ordered Cd0.5Hg0.25Zn0.25S (P3m1, trigonal) was studied in MACE-MPA-0 (machine-learned potential), where its elastic constant C44 equals 14.06 GPa, its Poisson's ratio (Hill average) equals 0.355, its longitudinal speed of sound in a polycrystal equals 3.813 km/s, its transverse speed of sound in a polycrystal equals 1.809 km/s and its elastic Debye temperature equals 207.4 K.
Within HSE06, CuGa3P2Se2 (P-4m2, tetragonal) (remark: without LO-TO splitting) is found to have a highest zone-center phonon of 377 cm⁻¹.
Within PBEsol, BaWP3 (C2/m, monoclinic) is found to have a volume of 24.6 Å³ per atom.
W2CuPd3 (Pmm2, orthorhombic) (at the lattice parameters of W2PtPd3) was studied in PBEsol (remark: without LO-TO splitting), where its highest zone-center phonon equals 208 cm⁻¹.
Zn3Al (Pm-3m, cubic) was studied in PBEsol, where its volume equals 14.8 Å³ per atom.
SrCaZnAs2 (Cmc21, orthorhombic) was studied in PET-OMat-S (machine-learned potential), where its formation energy equals -0.99 eV per atom.
Within PBEsol, ScTiNi2 (P4/mmm) (remark: without LO-TO splitting) is found to have a highest zone-center phonon of 275 cm⁻¹.
MgTe (R-3m, rhombohedral) ([11-20] axis strained uniaxially by -2%) was studied in HSE06+D3 (remark: without LO-TO splitting), where its highest zone-center phonon equals 264 cm⁻¹.
Within PBEsol, Cu2HgSiS2Se2 (Fmm2, orthorhombic) is found to have a transverse speed of sound in a polycrystal of 2.138 km/s and an elastic Debye temperature of 261.8 K.
Within PBEsol+SOC, Sr2GeTe2F2 (P-4m2, tetragonal) is found to have an electron effective mass of 0.26 electron masses.
Pd2PtSn (P4/mmm) (-3% biaxial strain in the (001) plane) was studied in HSE06 (remark: without LO-TO splitting), where its highest zone-center phonon equals 223 cm⁻¹.
Within PET-MAD-S 1.6 (machine-learned potential), InGa2AlAs4 (P3m1) is found to have a lowest optical phonon at the zone centre (negative if imaginary) of 43.36 cm⁻¹.
Within HSE06, HfNb5Pd2 (Immm, orthorhombic) (biaxially strained by -2% in the (100) plane) is found to have a density of states within about 0.2 eV of the Fermi level of 0.750 states/eV per atom, an energy relative to the unstrained cell of 4.061 meV/atom and a mean in-plane stress, positive in tension of -2.181 GPa.
HfRuVSi2 (I-4m2, tetragonal) was studied in r2SCAN (remark: doubtful), where its lowest optical phonon at the zone centre (negative if imaginary) equals 107.0 cm⁻¹.
Measurements on Mg2PN3 (Cmc21) find a = 9.759, b = 5.635, c = 4.743 Å (diffraction, on the paper's own axes). Within r2SCAN, wurtzite-derived Mg2PN3 (biaxially strained by +2% in the (100) plane) is found to have a lattice constant a of 9.603 Å, a lattice constant b of 5.766 Å, a lattice constant c of 4.802 Å, a density of 3.038 g/cm³, a mean distance to the nearest neighbour of 1.784 Å and a shortest distance from Mg to its first shell of neighbours of 2.069 Å.
Within r2SCAN, GeSe2 (P42/mnm) is found to have a density of states within about 0.2 eV of the Fermi level of 0.336 states/eV per atom.
GaAl2B2Sb5 (Imm2) was studied in PBEsol, where its formation energy equals 0.21 eV per atom.
Within optB86b-vdW, BSi2Bi (I-42d, tetragonal) is found to have a density of states within about 0.2 eV of the Fermi level of 0.145 states/eV per atom.
Within PET-OMAD-S (machine-learned potential), CuSi2P3 (Imm2, orthorhombic) (at 3 GPa) is found to have a mean lattice thermal conductivity at 300 K of 24.16 W/(m K) and a mean lattice thermal conductivity at 300 K with a single isotope of each element of 24.50 W/(m K).
Ti2Ir (I4/mmm, tetragonal) was studied in r²SCAN+SOC, where its density of states within about 0.2 eV of the Fermi level equals 0.396 states/eV per atom and its mean Fermi velocity equals 4.617 10⁵ m/s.
Li2ZnCdIn2Se6 (P1) was studied in HSE06, where its density equals 4.736 g/cm³, its mean distance to the nearest neighbour equals 2.512 Å, its lattice constant a equals 7.269 Å, its lattice constant b equals 7.269 Å, its lattice constant c equals 7.276 Å and its mean distance from Cd to its 4 nearest neighbours equals 2.652 Å.
Within PBEsol, AuCu3Hg4 (P4/mmm, tetragonal) is found to have a volume of 16.6 Å³ per atom.
ordered KBr0.25Cl0.75 (Imm2, orthorhombic) was studied in PBEsol, where its longitudinal speed of sound in a polycrystal equals 3.175 km/s, its transverse speed of sound in a polycrystal equals 1.422 km/s and its elastic Debye temperature equals 140.7 K.
Within evGW0@r²SCAN, Sr6SnPbNF (F-43m, cubic) is found to have a theoretical smallest direct gap of 0.540 eV.
ScZrIn (I4mm, tetragonal) was studied in HSE12 (remark: without LO-TO splitting), where its highest zone-center phonon equals 246 cm⁻¹.
Within PBEsol, ordered Ta0.5Nb0.5As0.5P0.5 (Pc, monoclinic) is found to have a lowest optical phonon at the zone centre (negative if imaginary) of 116.3 cm⁻¹.
ordered Sc0.25In0.25Al0.5N (P2/m, monoclinic) (biaxially strained by +2% in the (001) plane) was studied in OFR2, where its energy relative to the unstrained cell equals 12.54 meV/atom and its mean in-plane stress, positive in tension equals 9.844 GPa.
Zn3CdS2Se2 (Cm) was studied in vdW-DF2, where its formation energy equals -0.80 eV per atom.
La4N2S3 (C2/c, monoclinic) ([010] axis strained uniaxially by +1.5%) was studied in PBEsol, where its volume equals 22.9 Å³ per atom.
GaB2P3 (P3m1, trigonal) was studied in evGW@r²SCAN, where its theoretical band gap equals 1.02 eV.
Sc3Sb2 (R-3m, rhombohedral) (at the lattice parameters of Sc3Bi2) was studied in HSE06, where its theoretical band gap equals 0.00 eV.
ordered AlAs0.8Sb0.2 (I-4m2, tetragonal) ([001] axis strained uniaxially by +1%) was studied in MS1, where its volume equals 24.6 Å³ per atom.